Calculated properties

Within PBEsol+D3(BJ), rock-salt sodium bromide (Fm-3m) (at 1 gigapascals) (remark: without LO-TO splitting) is found to have a top optical phonon of 172 cm-1. In the lab, NaBr (Fm-3m) shows a highest zone-centre phonon of 135 cm⁻¹ (film, far-infrared transmission).

Within r²SCAN, molybdenum is found to have an electron-phonon coupling constant λ of 0.421 and an electrons' mean free path at 300 K of 13.23 nm. In experiments on Mo (Im-3m), the electron–phonon coupling constant is 0.41 (bcc, by McMillan's formula, Coulomb pseudopotential taken as 0.13).